First-principles data

At the r²SCAN+D4 level, Nb3Au intermetallic (Pm-3n) shows a formation energy of -0.13 eV/atom.
At the RPBE level, alpha-Al2O3 (R-3c) shows a longitudinal speed of sound of 10.3 km/s, a transverse speed of sound of 6.06 km/s and a Debye temperature of 959 K. In the lab, it shows a longitudinal speed of sound of 11.2 km/s (α), a transverse speed of sound of 6.4 km/s (ceramic, 298 K, density 3.90 g/cm3) and a Debye temperature of 1000 K (sapphire, approximate value).
According to r²SCAN0, MnNi (P4/mmm) has a volume of 12.9 Å³/atom. In the lab, it shows a volume of 11.89 Å³/atom (diffraction).
According to HSE06+D3, TiFe (Pm-3m) has a lattice constant a of 3.008 Å. In the lab, TiFe (Pm-3m) shows a = 2.976 Å (superlattice lines not definitely detectable, X-ray diffraction).
At the AM05 level, LuCo3B2 (lutetium cobalt boride) (P6/mmm) shows a formation energy of -0.59 eV/atom.
According to PBE0, perovskite CaCl3Cs has a volume of 32.2 Å³/atom.
At the HSEsol level, BrFeO5Te2 (P2_1/c) shows a net magnetic moment of 0.00 μB/atom.
At the DFT-PBEsol level, orthorhombic perovskite NdO3Sc shows a volume of 12.7 Å³/atom. When it is measured, the volume is 12.91 Å³/atom (diffraction).
At the SCAN level, Cs2Hg3S4 (cesium mercury sulfide) (Ibam) shows a formation energy of -0.72 eV/atom.
At the optB88-vdW level, fluorite-type H2La shows a volume of 15.0 Å³/atom. Experimentally, it has a volume of 15.00 Å³/atom (diffraction).
At the optB86b-vdW level, Ba4Ag3Ge20 (barium silver germanide) (Pm-3n) shows a volume of 23.9 Å³/atom. Measurements on Ba4Ag3Ge20 (Pm-3n) find a volume of 23.59 Å³/atom (diffraction).
According to SCAN, Ba3ThSe7 (barium thorium selenide) (Imm2) has a theoretical band gap of 1.22 eV.
According to r²SCAN0, BaV6O11 (barium vanadium oxide) (P6_3/mmc) has a theoretical band gap of 2.89 eV.
At the DFT-r2SCAN level, delafossite AlCuO2 (R-3m) shows a cohesive energy of 5.58 eV per atom.
At the r²SCAN+rVV10 level, pyrite-type PtSb2 shows an elastic constant C33 of 254 GPa, an elastic constant C44 of 59.2 GPa and an elastic constant C66 of 59.2 GPa. When it is measured, the C44 is 59 GPa (pyrite, single crystal, 298 K, ultrasonic pulse-echo).
According to rev-vdW-DF2, CaI2 (calcium iodide) (P-3m1) has a formation energy of -1.67 eV/atom. Experimentally, CaI2 (P-3m1) has a formation enthalpy of -127.8 kcal/mol.
At the DFT-PBE level, olivine-type LiNiO4P shows a formation energy of -1.85 eV/atom.
According to HSE06+D3, cubic KO3Ta has a theoretical least direct gap of 4.28 eV. In experiments on it, the smallest direct gap is 4.35 eV (single crystal, spectroscopic ellipsometry).
At the DFT-PBEsol level, huntite-type B4Fe3GdO12 (remark: in its own antiferromagnetic order) shows a net magnetic moment of 0.00 μB/atom.
At the r²SCAN0 level, Tl4CdI6 (thallium cadmium iodide) (P4/mnc) shows a volume of 38.7 Å³/atom. As measured, Tl4CdI6 (P4/mnc) has a volume of 37.19 Å³/atom (293 K, diffraction).
According to r²SCAN+rVV10, chalcopyrite GeP2Zn has a highest phonon at Γ with LO-TO splitting of 406 cm⁻¹.
At the G0W0@PBE level, Na2CdGe2S6 (Cc) (on the r2SCAN structure) shows a theoretical band gap of 3.77 eV.
According to RPBE, alpha-O3Ti2 has a net magnetic moment of 0.00 μB/atom.
According to rev-vdW-DF2, BaCrO4 (Pnma) has a formation energy of -2.59 eV/atom. When it is measured, the formation enthalpy is -1428 kJ/mol (298 K).
According to PBE0, B1 OSr has an electronic permittivity of 3.35. In the lab, OSr (Fm-3m) shows an electronic permittivity of 3.31 (square of refractive index, labelled sodium D line).
At the revPBE level, LaV2Al20 intermetallic (Fd-3m) shows a lattice constant a of 14.670 Å. In the lab, it shows a = 14.622 Å (CeCr2Al20-type cubic, powder, 300 K, X-ray diffraction).
According to r²SCAN+D3, Ba2SmInTe5 (Cmc21) (remark: 4f levels left out) has a theoretical band gap of 1.04 eV.
At the RPBE level, B2BaCuO5 (C2) shows a lattice constant a of 6.549 Å, a lattice constant b of 9.359 Å, a lattice constant c of 4.262 Å and a cell angle β of 96.88 degrees. In the lab, it shows a = 6.485, b = 9.165, c = 3.971 Å (on the paper's own axes).
At the revPBE+D3 level, AlB2-type ScB2 (P6/mmm) shows a volume of 9.6 Å³/atom. Measurements on it find a volume of 10.08 Å³/atom (diffraction).
At the DFT-PBE level, EuOs4Sb12 (Im-3) shows a lattice constant a of 9.433 Å. As measured, EuOs4Sb12 (Im-3) has a = 9.319 Å (filled skutterudite).
According to r²SCAN+D3, C15 LaRu2 (Fd-3m) has a volume of 18.6 Å³/atom. Measurements on it find a volume of 19.49 Å³/atom (diffraction).
According to HSEsol, monoclinic Cu2GeS3 has a theoretical band gap of 1.39 eV. Experiment gives it a band gap of 1.65 eV (powder, 295 K, quantum-efficiency edge).